Formula, Symmetry, Case, Theory, Remark, Result, experiment
Cu2AgIn2Sn, P-4m2, -, HSE06, -, volume 20.4 Å³/atom, -
L12 Rh3Ta, -, "(111) facet, t_film = 13.3 Å", HSE06, -, density of states within about 0.2 eV of the Fermi level 0.555 states/eV per atom, -
monoclinic Ni2Fe2ZrHf7As4, "Cm, no. 8", -, BEEF-vdW, doubtful: it includes the strain energy of another functional's geometry, energy of mixing from Zr4FeNiAs2 and Hf4FeNiAs2 in the Pm structure 4.268 meV/atom, -
rhombohedral La2AsBi, "R-3m, no. 166", -, PET-OMat-S (machine-learned potential), without LO-TO splitting, highest zone-center phonon 134 cm-1, -
monoclinic RuCoP2, "P21/m, no. 11", "neutral P-on-Ru antisite defect (P_Ru), 32 atoms per supercell, pure elements as reference", SOGGA, doubtful: it includes the strain energy of another functional's geometry, formation energy 2.26 eV, -
tetragonal AlHf2, "I4/mcm, no. 140", -, r2SCAN, -, lattice constant a 6.804 Å; lattice constant c 5.242 Å, "a = 6.776, c = 5.372 Å"
tetragonal NiCo2Mo, "I4/mmm, no. 139", "neutral vacant Mo site (Vac_Mo), 32 atoms per supercell, pure elements as reference", PBEsol, "doubtful: the cells may differ in a second way, such as a distortion that only some of them made, so their differences needn't come from the stated change", formation energy 3.19 eV, -
triclinic PdTi2S6, "P-1, no. 2", "2D slab, N = 3 layers", HSE06+D3, -, calculated band gap 1.06 eV, -